Simulation summary

| Compound | Space group | System | measured | Method | Remark | Result |
|---|---|---|---|---|---|---|
| FeCoNi | P2/m, no. 10 | -1.6% uniaxial strain along [001] | - | EAM (force field) | - | atomic volume 11.1 Å^3/atom |
| ordered Ge0.2Si0.8C | R3m, no. 160 | at 3 GPa | - | GFN1-xTB (tight binding) | doubtful: it relaxed to a cell whose proportions differ from the given one's by over 8% | atomic volume 11.5 Å^3/atom |
| GaSe | - | 2D slab | - | PET-OMat-S (machine-learned potential) | - | formation energy -0.59 eV per atom |
| CoIr2NiSi4 | Pm | at 8 GPa | - | MACE-MPA-0 (machine-learned potential) | - | atomic volume 12.8 Å^3/atom |
| BiTaO4 | Cmmm, no. 65 | started as P2/m | BiTaO4 (Pnna): volume = 13.72 Å³/atom (diffraction) | PBEsol | - | atomic volume 14.1 Å^3/atom |
| Ru2CoPtAl4 | P4/mmm | - | - | r²SCAN+rVV10 | - | N(E) within ~0.2 eV of E_F 0.353 states/eV per atom |
| NiZnSn2 | P-3m1 | - | - | PBEsol | - | K_0 87 GPa |
| briartite (Cu2FeGeS4) | - | - | - | PBE | not the ground state | total magnetic moment per atom 0.49 μ_B/atom |
| ordered Ge1.5Si1.5N4 | P-6, no. 174 | -1.5% biaxial strain in the (0001) plane | - | PET-OMAD-S (machine-learned potential) | - | total energy per atom referenced to zero strain 7.236 meV per atom; avg. in-plane stress (+ = tension) -6.822 GPa |
| Ga2AlP2Sb | P3m1 | - | - | PET-OMAD-S (machine-learned potential) | - | single-crystal elastic constant C44 32.38 GPa; Poisson's ratio (Hill) 0.275; hardness (Vickers, empirical estimate) 5.421 GPa; aggregate compressional wave velocity V_P 5.213 km/s; isotropic aggregate V_S 2.903 km/s; θ_D^el 339.7 K |
| ordered In0.5Al1.5O3 | R3, no. 146 | +2.4% biaxial strain in the (0001) plane | - | PBEsol | doubtful | total energy per atom referenced to zero strain 15.62 meV per atom |
| CrNiSe2 | P-3m1, no. 164 | at 2.5 GPa | - | PBEsol | - | ΔV/V_0 -2.234 % |
| Ta3VO10 | P-4, no. 81 | - | - | PET-MAD-S 1.6 (machine-learned potential) | - | shear modulus (VRH average) 49.74 GPa; modulus of elasticity (Hill average) 116.4 GPa; single-crystal elastic constant C11 139.0 GPa; single-crystal elastic constant C12 -2.20 GPa; single-crystal elastic constant C13 29.99 GPa; single-crystal elastic constant C33 139.2 GPa |
| lautite (CuAsS) | Pnma | -1% biaxial strain in the (010) plane | - | PBE | - | theoretical VBM–CBM gap 0.00 eV |
| Mg3SSe2 | I-4m2, no. 119 | - | - | PBEsol | - | mass per unit volume 2.924 g/cm3; mean nearest-neighbour distance 2.514 Å; a-axis lattice constant 4.135 Å; lattice parameter c 17.47 Å; average nearest-neighbor distance at the 4-coordinate Mg site 2.529 Å |
| BaSrTi2O6 | R3m, no. 160 | -0.8% biaxial strain in the (0001) plane | - | PBE | doubtful | directional harmonic mean hole mass ⟨1/m_h*⟩⁻¹ 1.623 m_e |